Simulation summary

HSE12s gives FeGaMn (space group I4mm, #107) a calculated band gap of 0.00 eV.
HSE06 gives BiAsO4 (space group I41/a) (-0.5% biaxial strain in the (110) plane) a calculated band gap of 4.38 eV.
HSE06 predicts that beta1-Cu3Al (space group Fm-3m) (-1% uniaxial strain along [001]) has a calculated band gap of 0.00 eV.
r²SCAN predicts that Al<sub>7</sub>As<sub>2</sub>P<sub>5</sub> (space group R3m, #160) has a calculated band gap of 1.57 eV.
r²SCAN gives 1T-PtS<sub>2</sub> (+1.5% biaxial strain parallel to (10-10)) a calculated band gap of 0.89 eV. Experiment gives unstrained PtS2 (P-3m1) a band gap of 0.95 eV.
DD-PBE0 gives Na2CaGeCl6 (space group R3) (-1.5% biaxial strain in the (0001) plane) a calculated band gap of 6.23 eV.
evGW@r2SCAN predicts that cubic BaF<sub>2</sub> (space group Fm-3m, #225) (-0.8% biaxial strain parallel to (110)) has a calculated band gap of 10.97 eV. In experiments on unstrained BaF2 (Fm-3m), the band gap is 10.6 eV.
HSE06 predicts that CuGa<sub>2</sub>NaO<sub>4</sub> (space group P-6m2, #187) (remark: doubtful) has a calculated band gap of 0.77 eV.
WC predicts that AlN<sub>3</sub>Sc<sub>2</sub> (space group I4/mmm, #139) (-1% biaxial strain parallel to (001)) has a calculated band gap of 0.19 eV.
LDA gives RbAgTe (space group P-6m2) (on the lattice of CsAgTe) a calculated band gap of 0.17 eV.
HSEsol predicts that MoZr<sub>4</sub> (space group I4/m, #87) (using the Ti<sub>4</sub>Mo cell parameters) has a calculated band gap of 0.00 eV.
MS-PBEl predicts that I<sub>6</sub>PbTlY (space group P312, #149) has a calculated band gap of 3.41 eV.
PBEsol gives AlB<sub>2</sub>Mn<sub>2</sub> MAB phase (+2% strain along [100], no Poisson relaxation) a calculated band gap of 0.00 eV. As measured, unstrained AlB2Mn2 (Cmmm) has a band gap of 0 eV (metallic, no gap).
HSE06 gives Ag<sub>2</sub>AlAu<sub>2</sub> (space group I4/mmm, #139) a calculated band gap of 0.00 eV.
HSE06 predicts that S<sub>2</sub>Sr<sub>3</sub>Te (space group P-3m1, #164) has a calculated band gap of 2.24 eV.
HISS predicts that HfWSi2C4 (space group P3m1) has a calculated band gap of 0.00 eV.
GW (G0W0 from HSE06) predicts that Al<sub>6</sub>As<sub>5</sub>Sb (space group P-4m2, #115) has a calculated band gap of 1.92 eV.
MVS gives CuGaHg<sub>2</sub>S<sub>4</sub> (space group I-4, #82) a calculated band gap of 0.77 eV.
LDA predicts that Ba<sub>6</sub>Ca<sub>3</sub>MgSr<sub>2</sub> (space group Imm2, #44) has a calculated band gap of 0.00 eV.
TM gives CoV (space group Pm-3m, #221) (using the VRu cell parameters) a calculated band gap of 0.00 eV.
HSE06 gives Al<sub>5</sub>GaSb<sub>6</sub> (space group P3m1, #156) a calculated band gap of 1.37 eV.
HSE06 gives CdAsO2Cl (space group P21/m) a calculated band gap of 3.75 eV.
LDA gives PtS<sub>2</sub>Se<sub>2</sub>Ti (space group P-3m1, #164) (at a pressure of 6 GPa) a calculated band gap of 0.00 eV.
HSE06 gives Al<sub>2</sub>AsP (space group P-4m2, #115) a calculated band gap of 2.15 eV.
HSE06 gives SrCaPt2Ga (space group Imm2) a calculated band gap of 0.00 eV.
LDA gives Cd<sub>2</sub>HgSe<sub>4</sub>Zn (space group I-4, #82) a calculated band gap of 0.16 eV.
r2SCAN+rVV10 gives O<sub>4</sub>PbSr<sub>2</sub> (space group Pbam, #55) a calculated band gap of 1.86 eV. Measurements on it find a band gap of 1.75 eV (orthorhombic Pbam, powder, 300 K, UV-Vis diffuse reflectance).
HSE12 gives Mg2SiO4 (space group P-3m1) (+1.2% uniaxial strain along [1-100]) a calculated band gap of 7.16 eV. In experiments on unstrained Mg2SiO4 (forsterite, Pnma), the optical gap is 7.5 eV (single crystal, onset of absorption, possibly excitonic, band gap may be higher, optical transmission).
BEEF-vdW predicts that AgSn<sub>3</sub>Sr<sub>2</sub> (space group Cm, #8) has a calculated band gap of 0.00 eV.
DD-r2SCANH gives Ba<sub>2</sub>Br<sub>3</sub>IO<sub>8</sub> (space group C2, #5) a calculated band gap of 4.32 eV.
HSE06 gives Cr<sub>3</sub>Rh (space group Pm-3m, #221) a calculated band gap of 0.00 eV. In experiments on Cr3Rh (A15, Pm-3n), the band gap is 0 eV (a metal, no gap).
HISS gives Ni<sub>2</sub>SnZr (space group Fm-3m, #225) a calculated band gap of 0.00 eV. In the lab, it shows a band gap of 0 eV (Heusler, a metal, no gap).